Computed values

With MACE-MPA-0 (machine-learned potential), we obtain for IrNi3Cu3 (I4mm, no. 107) an atomic volume of 12.0 Å³ per atom.
With DFT (PBEsol), we obtain for Fe8GaP4 (I4/m, no. 87) a DOS near E_F (about ±0.4 eV) of 0.993 states/eV per atom, a spin polarisation of the electronic states near the Fermi level of -11.91 % and a maximum local spin moment of 1.891 μ_B.
Calculations on CdNi4Ga3 (R-3m) with vdW-DF-cx yield a DOS near E_F (about ±0.2 eV) of 0.439 states/eV per atom.
Calculations on Pd7PbAs2 (I4/mmm, no. 139) with PET-OMat-S (machine-learned potential) yield a formation energy from the elements of -0.34 eV/atom.
Calculations on TaV2C2 (R-3m, no. 166) (ε_biax = +1.6% in the (11-20) plane) with DFT (PBEsol) yield a DOS near E_F (about ±0.2 eV) of 0.561 states/eV per atom, an E_strain of 8.588 meV/atom and a mean biaxial stress (tension positive) of 8.237 GPa.
Calculations on Co5Pt2Ni (R3m, no. 160) with PET-OMat-S (machine-learned potential) yield a K_0 of 209 GPa.
With DFT (PBEsol), we obtain for MnP-type PdGe (Pnma, no. 62) a Debye temperature (elastic) of 311.9 K. In the lab, it shows a Debye temperature of 299 K (orthorhombic MnP-type, ceramic, calorimetric, low-temperature specific heat fit below 6 K).
Calculations on Fe2Se3 (R-3, no. 148) with DFT (PBEsol) yield a DOS near E_F (about ±0.2 eV) of 1.111 states/eV per atom, a spin polarisation of the electronic states near the Fermi level of -26.23 %, a maximum local spin moment of 1.537 μ_B, a magnetocrystalline anisotropy energy E_MCA (positive favors an easy axis) of 0.041 meV/atom, a volumetric magnetocrystalline anisotropy K_mc (positive for easy axis, negative for easy plane) of 0.407 MJ/m³ and an orbital part of the moment on the most strongly magnetic element of 0.064 μ_B.
With HSE06+D3(BJ), we obtain for C12H14N4O6Zn (P-1, no. 2) (at a pressure of 1 GPa) a calculated band-gap energy of 3.99 eV.
With PET-OMat-S (machine-learned potential), we obtain for WIr5Al4 (P4/mmm) a K_0 of 248 GPa.
Calculations on ordered Hg0.5Zn0.5Te (Pm, no. 6) with r2SCAN meta-GGA yield an electron effective mass of 0.05 m₀.
With r2SCAN meta-GGA, we obtain for Na2MgBr2Cl2 (I4/mmm, no. 139) a hole effective mass (harmonic mean over directions) of 1.454 m₀.